Bi2W2O9 (Pbcn) by r2SCAN meta-GGA → bulk modulus K 68 GPa
BeTe (F-43m) by r2SCAN meta-GGA → bulk modulus K 59 GPa; vs expt.: bulk modulus = 66.8 GPa (zinc blende (B3), powder, 300 K)
La5GeTe4 (I4/m) by r²SCAN+rVV10 → bulk modulus K 60 GPa
Ti3NbAl2C2 (P3m1) by r2SCAN meta-GGA → bulk modulus K 158 GPa
HfGa2 (I41/amd) by r2SCAN meta-GGA → bulk modulus K 115 GPa
CeHf2N4 (Cmcm) by r2SCAN meta-GGA → bulk modulus K 216 GPa
Sc10Se19 (P4_2/n) by r²SCAN+rVV10 → bulk modulus K 86 GPa
MnHAsO4·H2O (P2_1) by r²SCAN+U+rVV10 → bulk modulus K 48 GPa